{"compound": "wurtzite AlSb", "space_group": "P63mc", "system": "-0.75% uniaxial strain along [0001]", "method": "PET-OMat-S (machine-learned potential)", "lowest ω_opt(Γ) (< 0 if imaginary) [cm⁻¹]": 49.17}
{"compound": "CdZnNb2S7", "space_group": "C2", "method": "PBE0@PBE", "calculated lowest direct bandgap [eV]": 2.288}
{"compound": "zinc-blende gallium monoarsenide", "system": "ε_biax = +2% in the (110) plane", "method": "PBEsol", "cell volume per atom [Å^3/atom]": 23.4, "expt.": "unstrained GaAs (F-43m): volume = 22.59 Å³/atom (diffraction)"}
{"compound": "gallium monoselenide", "system": "atomically thin sheet", "method": "PBE0@PBE", "calculated E_g [eV]": 3.28}
{"compound": "Pb3C2Ge", "space_group": "Cmc2_1", "method": "PW91", "density of states within about 0.4 eV of the Fermi energy [states/eV per atom]": 0.363}
{"compound": "Ga3Al2P4As", "space_group": "Cm", "system": "+2% uniaxial deformation along [001]", "method": "GLLB-SC", "remark": "doubtful", "electron effective mass [m0]": 0.37}
{"compound": "MnFeNi6", "space_group": "P4/mmm", "system": "-1% biaxial strain in the (001) plane", "method": "MEAM (force field)", "cell volume per atom [Å^3/atom]": 11.2}
{"compound": "LaYSc2O6", "space_group": "P-6m2", "method": "r2SCAN0", "calculated E_g [eV]": 5.92}
{"compound": "SnZrGe2Se8", "space_group": "Pmm2", "method": "PBE+D3(BJ)", "volumetric mass density [g cm⁻³]": 5.697, "average nearest-neighbour interatomic distance [Å]": 2.594, "unit-cell edge length a [Å]": 3.682, "lattice parameter b [Å]": 5.320, "lattice parameter c [Å]": 14.69, "first-shell ⟨d⟩ at the Se site [Å]": 2.633}
{"compound": "SnSi3C2Ge2", "space_group": "P3m1", "system": "ε_biax = -2% in the (0001) plane", "method": "PET-MAD-S 1.6 (machine-learned potential)", "cell volume per atom [Å^3/atom]": 16.4}
{"compound": "In3Te2S", "space_group": "P-3m1", "method": "r²SCAN", "cell volume per atom [Å^3/atom]": 27.6}
{"compound": "V3NbC4", "space_group": "Cmmm", "method": "PBE", "cell volume per atom [Å^3/atom]": 9.6}
{"compound": "HfPtSe2Te2", "system": "atomically thin sheet", "method": "HSE06", "calculated E_g [eV]": 0.75}
{"compound": "CoW2Ge3Si3", "space_group": "I4mm", "method": "r²SCAN", "cell volume per atom [Å^3/atom]": 13.7}
{"compound": "ZrNi4As2", "space_group": "P42/mnm", "system": "+1% biaxial strain in the (001) plane", "method": "PBEsol", "out-of-plane strain ε_⊥ for the (001) orientation [%]": -1.017}
{"compound": "Ni4AgCuSn2", "space_group": "R-3m", "method": "PET-OMat-S (machine-learned potential)", "Voigt–Reuss–Hill shear modulus [GPa]": 23.83, "VRH Young's modulus [GPa]": 67.65, "elastic tensor component C11 [GPa]": 224.5, "elastic tensor component C12 [GPa]": 114.1, "elastic tensor component C13 [GPa]": 88.96, "elastic tensor component C33 [GPa]": 230.2}
{"compound": "Rb4MoS4", "space_group": "P-43m", "method": "PET-OMat-S (machine-learned potential)", "longitudinal sound velocity v_l (polycrystalline) [km/s]": 2.728, "aggregate shear-wave velocity V_S [km/s]": 1.544, "Debye temperature (elastic) [K]": 157.1}
{"compound": "MgZnO2", "space_group": "Cmmm", "method": "MACE-MPA-0 (machine-learned potential)", "formation energy [eV/atom]": -2.15}
{"compound": "zirconium orthogermanate", "space_group": "Cmmm", "method": "PBEsol", "compression modulus [GPa]": 218, "expt.": "ZrGeO4 (I41/a): bulk modulus = 238 GPa"}
{"compound": "ZrTi2MoN4", "space_group": "R3m", "system": "ε_biax = +2.4% in the (10-10) plane", "method": "PET-MAD-S 1.6 (machine-learned potential)", "cell volume per atom [Å^3/atom]": 10.5}
{"compound": "In7NP6", "space_group": "Imm2", "system": "[010], [001] shear strain component = +2.4%", "method": "LDA", "calculated E_g [eV]": 0.00}
{"compound": "zinc-blende ZnTe", "method": "LDA", "remark": "doubtful: it includes the strain energy of another functional's geometry", "energy relative to wurtzite [meV per atom]": -7.27}
{"compound": "GeBiGaTe4", "space_group": "P2", "method": "LDA", "density of states within about 0.4 eV of the Fermi energy [states/eV per atom]": 0.293}
{"compound": "sodium manganese(III) oxide", "space_group": "P-1", "method": "PBEsol", "cell volume per atom [Å^3/atom]": 10.7, "expt.": "NaMnO2 (C2/m): volume = 10.70 Å³/atom (diffraction)"}